Simulation summary

## ordered Mg₀.₂₅Hg₀.₅Zn₀.₂₅S (space group P3m1, #156)
PBEsol results
elastic Debye temperature: 214.9 K

## BaCu₄As₂ (space group Cmmm, #65), under an applied pressure of 20 GPa
r2SCAN results
theoretical band gap: 0.00 eV

## In₂HfBr₂I₄ (space group C2/m, #12)
PET-OMat-S (machine-learned potential) results
volume: 42.0 Å³/atom

## Ba₂V₃O₉ (space group P2₁, #4), +0.75% [001] uniaxial strain
HSEsol results
net moment: 0.07 μB/atom

## hexagonal WSi2 (space group P6222), -0.5% uniaxial strain along [1-100]
PBEsol results
volume: 13.3 Å³/atom
experiment: unstrained WSi2 (I4/mmm): volume = 13.48 Å³/atom (diffraction)

## LiZrRhSn (space group F-43m)
BEEF-vdW results
theoretical band gap: 1.22 eV

## rock-salt calcium oxide (space group Fm3̄m, #225), -0.8% [110] uniaxial strain
PET-OMat-S (machine-learned potential) results
energy relative to the unstrained cell: 0.522 meV/atom
uniaxial stress, positive in tension: -1.450 GPa

## ZnIn₂SeS₃ (space group Cm, #8)
PBEsol results
transverse speed of sound in a polycrystal: 2.090 km/s
elastic Debye temperature: 238.9 K